| Compound | Space group | Case | Theory | Remark | Volume per atom [A^3/atom] | experimental value |
|---|---|---|---|---|---|---|
| HgZn3Se2Te2 | P3m1 | +1.5% uniaxial strain along [11-20] | BLYP | - | 30.5 | - |
| CoAgTe₄ | P2/m | at 1 GPa | HSE | - | 25.1 | - |
| BaNiZnCl₆ | P312 | - | HSE | - | 26.3 | - |
| Bi₂O₂Se | Immm | - | GGA-PBEsol | - | 22.4 | Bi2O2Se (I4/mmm): volume 18.49 Å³/atom (diffraction) |
| Sb₂AsS₂ | C2/m | at 2 GPa | r²SCAN+D3(BJ) | - | 23.2 | Sb2AsS2 (C2/m) at ambient pressure: volume 24.04 Å³/atom (diffraction) |
| Ba₂SrPbSe₄ | P2/m | - | LDA | - | 31.4 | - |
| RuAuF₆ | R3̄ | - | GGA-PBEsol | not the ground state | 14.7 | - |
| NaSbS₃ | Cmc2₁ | - | r²SCAN+D3(BJ) | doubtful: it relaxed to a cell whose proportions differ from the given one's by over 8% | 23.7 | - |